compound  space group  case  measured  functional  result
AlB2-type CrB2  P6/mmm, hexagonal  -  a = 2.969 Å (hexagonal)  optB88-vdW  unit cell dimension a 2.953 angstrom; lattice constant c 3.072 angstrom
CsCl-type YMg  -  -  shear modulus = 26.8 GPa (Voigt average from measured stiffnesses), C11 = 53.3 GPa, C12 = 36.4 GPa  r2SCANh  effective isotropic shear modulus μ 27.2 GPa; E_iso 67.9 GPa; isotropic Poisson's ratio 0.248; elastic stiffness c11 61.4 GPa; elastic stiffness c12 36.6 GPa; elastic stiffness c13 36.6 GPa
CsGdHgSe3  Cmcm  on the r2SCAN+rVV10 structure  band gap = 2.54 eV (orthorhombic, single crystal, (010) face)  LC-ωPBE  computed smallest valence-to-conduction band separation at the same k-point 6.88 eV
Cd4As2Br3  Pa-3, cubic  on the r2SCAN+rVV10 structure  -  B3LYP  computed VBM–CBM gap 2.16 eV
Rb5Li6B11O22  C2  -  -  revPBE  formation energy -2.23 eV atom⁻¹
CsIO3  R3m  -  band gap = 4.2 eV (powder)  optB88-vdW  computed VBM–CBM gap 2.86 eV
Tl4PbTe3  I4/mcm  -  -  optB88-vdW  formation energy -0.34 eV atom⁻¹
Ni3S4  Fd-3m  -  -  B3LYP  net magnetic moment μ 0.00 μB/atom